## trigonal Cd5 S1 Se5 Zn1 [P3m1], neutral Zn-on-Se antisite defect (ZnSe) (site 2 of 5), 36-atom cell, μi = μi(pure element)
LDA results
remark: doubtful: it includes the strain energy of another functional's geometry
E_f: 3.75 eV

## monoclinic Au1 Cu2 Sn3(100) slab [C2/m], 10.9 Å thick film
LDA results
WF: 4.45 eV

## GeSi3C3Sn [R3m]
PBEsol results
single-crystal elastic constant C33: 321.1 GPa
single-crystal elastic constant C44: 29.98 GPa

## VTaC2 [P4/mmm], Ti substituting for Ta, 1 in 8
r2SCAN+D3(BJ)-ATM results
electronic DOS in a window of about ±0.4 eV centered on the Fermi energy: 0.451 states/eV per atom

## hexagonal In1 Y2(11-20) slab [P63/mmc], 5.3 Å thick film
PBEsol results
WF: 3.32 eV

## SrHfO3 [Pnma], (001) surface, 8.6 Å film
SevenNet-l3i5 (machine-learned potential) results
surface energy σ: 1.22 J/m²

## In3GaTe4 [P-1], Cd substituting for In (site 1 of 2), 1 in 12
PBE results
electronic DOS in a window of about ±0.4 eV centered on the Fermi energy: 0.384 states/eV per atom

## orthorhombic VS (vanadium monosulfide) [Pnma]
PBE results
electronic DOS in a window of about ±0.2 eV centered on the Fermi energy: 0.946 states/eV per atom

## orthorhombic Ge3 Pd2 Pt4 [Amm2]
PBE results
electronic DOS in a window of about ±0.2 eV centered on the Fermi energy: 0.204 states/eV per atom

## rhombohedral Cd1 S3 Zr1 [R-3c]
SCAN results
calculated energy gap: 1.36 eV

## Hf4Co7Ge6 [Im-3m], neutral Co vacancy (4-fold site), 34-atom cell, from the pure elements
PBEsol results
E_f: 1.85 eV

## orthorhombic BN (boron nitride) [Fmm2], 2D slab, thickness of 3 layers
rev-vdW-DF2 results
reciprocal of the direction-averaged inverse hole effective mass: 0.694 m0

## orthorhombic As2 Ga3 Sb1(010) slab [Imm2], 12.5 Å thick film
HSE06+D3(BJ) results
electron affinity: 3.73 eV

## rhombohedral Al4 As3 Ga1 Sb2(11-20) slab [R3m], 4.2 Å thick film
LDA results
ionization energy: 5.47 eV

## tetragonal Li1 Mg6 Mn1 O8 [P4/mmm], neutral O monovacancy (VO) (next to 4 Mg and 2 Mn), supercell of 32 atoms
PBEsol results
average outward movement of the atoms coordinating the defect site: 0.022 Å
largest displacement of a host atom: 0.061 Å

## trigonal As2 In3 P1 [P3m1], substitutional S on the P site (SP), 1 out of 4
PBE+D3(BJ) results
calculated energy gap between occupied and unoccupied states: 0.000 eV

## wurtzite magnesium selenide(11-20) slab, 4.2 Å thick film
r2SCAN results
mean distance to the closest neighbouring atom: 2.495 Å
film thickness t from the outermost nuclear positions: 2.405 Å
shortest nearest-neighbor distance: 2.495 Å

## orthorhombic N2 S1 Ti2 [Cmc21]
AM05 results
ΔEf: -1.39 eV per atom

## L12 Ni3Pt [Pm-3m], (111) surface, 6.3 Å film
PBE results
surface energy σ: 1.76 J/m²

## rhombohedral Al2 Ga3 P5 [R3m]
PBE results
atomic volume: 20.9 A^3/atom

## trigonal La1 Y1 [P3m1], substitutional K on the La site (KLa) (site 1 of 2), 12.5% K doping
PBE results
electronic DOS in a window of about ±0.4 eV centered on the Fermi energy: 1.595 states/eV per atom

## WS2 [P63/mmc], sheet, 3 layers
LDA results
ionization energy: 5.36 eV
measured: WS2 (R3m): ionisation energy = 5.74 eV (film, 1 layer)

## rhombohedral MnS (manganese sulfide) [R-3m], substitutional Fe on the Mn site (FeMn), 1 out of 14
LDA (VWN) results
calculated energy gap between occupied and unoccupied states: 0.000 eV

## Al4PAs2Sb [R3m], neutral Al-on-Sb antisite, 32-atom cell
PBEsol results
average outward movement of the atoms coordinating the defect site: -0.058 Å
largest displacement of a host atom: 0.138 Å

## hexagonal cadmium sulfide, substitutional As on the S site (AsS), 1 out of 24
PBEsol results
a-axis lattice constant: 4.124 Å
cell length c: 6.740 Å
⟨dNN⟩ (dopant site, 4-fold coordination): 2.565 Å
lattice volume change on a per-atom basis: 0.468 %

## trigonal Hf1 S2 Se4 Zr2 [P3m1], substitutional Bi on the Se site (BiSe) (site 3 of 4), 1 out of 16
PET-MAD-S 1.6+D3(BJ) (machine-learned potential) results
substitutional energy: 2.96 eV

## rock-salt TaC [Fm-3m], (001) surface, 8.9 Å film
PBE results
WF: 3.50 eV
measured: work function = 4.3 eV ((001) face, experiment quoted from Aizawa)

## rhombohedral CaTiO3 (calcium titanate) [R-3]
r2SCAN results
remark: doubtful
reciprocal of the direction-averaged inverse hole effective mass: 2.091 m0

## Co2Ni2Cu, (001) film, about 12 Å thick (on the ordered crystal's own axes)
PBEsol results
electronic DOS in a window of about ±0.2 eV centered on the Fermi energy: 1.125 states/eV per atom
spin polarization ratio near the Fermi energy: -72.40 %
maximum site-projected spin moment: 1.860 Bohr magnetons

## orthorhombic C1 Li1 [Immm], substitutional Ga on the C site (GaC), doped at 1 in 16, biaxially strained by -1.5% in the (100) plane
mBJ results
remark: doubtful
total spin moment per cell: 1 Bohr magnetons

## orthorhombic magnesium silicon nitride
LDA results
calculated energy gap: 3.96 eV
measured: band gap = 5.6 eV (wurtzite-type superstructure, orthorhombic, powder, X-ray absorption and emission spectroscopy)

## CoCu [Pmmn]
PBEsol results
lowest zone-centre optic mode frequency (negative when imaginary): 137.4 1/cm